| Compound | Symmetry | System | expt. | Method | Calculated energy gap [eV] |
|---|---|---|---|---|---|
| NaAlC | Pnma | - | - | HSE06 | 2.82 |
| Pd2SBr2 | I4_1/amd | - | - | HSE06 | 1.96 |
| CsMoSe2 | Cmmm | - | - | r2SCAN | 0.12 |
| EuH2 | Pnma | - | band gap = 1.85 eV (optical absorption) | r2SCAN | 0.40 |
| zirconium dichloride (ZrCl2) | Pnma | - | - | HSEsol | 1.05 |
| CoRu2O6 | P-31m | - | - | r2SCAN+U+rVV10 | 0.24 |
| PbCdF6 | R-3 | - | - | r2SCAN+rVV10 | 3.04 |
| URh2Be2 | P4/nmm | - | - | r2SCAN | 0.00 |
| Hg3Re2O8 | P-1 | - | - | HSE06 | 2.89 |
| NaMgPO4·H2O | Pmn2_1 | - | - | HSE06 | 6.63 |
| CsTl2I2Cl | I4/mmm | - | - | HSE06 | 3.26 |
| Li2TlSbF6 | R3 | - | - | HSE06 | 5.04 |
| Y3GaGe | Cmmm | - | - | r2SCAN | 0.00 |
| Cs2Zn3S4 | C222 | - | - | GW (G0W0 from r2SCAN) | 4.25 |
| Ta4VGeC4 | P3m1 | no spin | - | r2SCAN | 0.00 |
| FeAl3O6 | R3 | - | - | HSE06 | 3.93 |
| magnesium fluoride (MgF2) | Fd-3m | - | MgF2 (P42/mnm): band gap = 12.4 eV (reflectance) | PBE | 6.47 |
| lutetium dodecaboride (LuB12) | Fm-3m | - | band gap = 0 eV (a metal, no gap) | PBE | 0.00 |
| KPtPb2 | R-3m | - | - | r2SCAN+rVV10 | 0.00 |
| Cs2NbSeCl5 | I4mm | - | - | HSE06 | 2.75 |
| Cs2FeVF6 | C2 | - | - | r2SCAN+U | 2.42 |
| strontium scandate (SrSc2O4) | Cmcm | - | - | PBE | 2.82 |
| LaZn2Sb2 | P-3m1 | no spin | - | r2SCAN | 0.00 |
| Mg2HgZnPo4 | I-42m | - | - | HSE06 | 0.61 |
| Rb2LiAsO4 | Cmc2_1 | - | - | DD-r2SCANH with spin-orbit coupling | 8.08 |
| Mn5O6 | C2/m | - | - | r2SCAN | 0.00 |
| gallium arsenate (GaAsO4) | I4_1md | - | - | HSE06 | 2.39 |
| NaYO2 | C2/c | - | - | HSE06 | 5.97 |
| PdAg2Bi3 | P6_3/mcm | - | - | r2SCAN | 0.00 |
| K5AuO2I2 | Pbam | - | - | HSE06 | 3.32 |
| iron(III) bromide (FeBr3) | R-3 | - | - | r2SCAN+rVV10 | 1.01 |
| Ca2Ni5Ga | P-3m1 | - | - | r2SCAN+rVV10 | 0.00 |